- TiPtS₃Te in P3m1, trigonal: BEEF-vdW cell volume per atom 23.2 Å³/atom
- Cu₂HgSiSeTe₃ in Cm, monoclinic, Cm-ordered, unlike-pair fraction 67%: DFT (r2SCAN) cell volume per atom 26.6 Å³/atom
- HfZr₂PtSe₈ in P2/m, monoclinic: r²SCAN+D3(BJ) cell volume per atom 24.1 Å³/atom
- Sb₂Se₂Te in R-3m, rhombohedral, +2% [11-20] uniaxial strain: MACE-MPA-0+D3(BJ) (machine-learned potential) cell volume per atom 28.0 Å³/atom [experimental value: unstrained Sb2Se2Te (R3m): volume 28.79 Å³/atom (diffraction)]
- Nb4SiC3 in P63/mmc: PET-OMAD-S (machine-learned potential) cell volume per atom 12.4 Å³/atom
- In₂AgAu₃Sn₃ in P3m1, trigonal: hybrid DFT (HSE06) cell volume per atom 23.7 Å³/atom
- CuTa₃Nb₂Ru₆ in P4mm, tetragonal: DFT (r2SCAN) cell volume per atom 15.3 Å³/atom
- Ti₄NiAg in P4/mmm, tetragonal, biaxial ε∥ = -1%, (110) plane: DFT-PBEsol cell volume per atom 15.3 Å³/atom